Simulation summary

Al$_{4}$GaSb$_{5}$ [Imm2, orthorhombic] by PBE+D4 -> cell volume per atom 29.1 A^3/atom
Ga$_{2}$InB$_{2}$P$_{5}$ [I$\bar{4}$m2, tetragonal] by DFT-PBEsol -> cell volume per atom 17.2 A^3/atom
tetragonal InTe by DFT-PBE -> cell volume per atom 33.7 A^3/atom [experimental value: InTe (Fm-3m): volume 29.22 Å³/atom (diffraction)]
Al$_{4}$GaAs$_{4}$Sb [R3m, rhombohedral] by DFT-PBEsol -> cell volume per atom 23.9 A^3/atom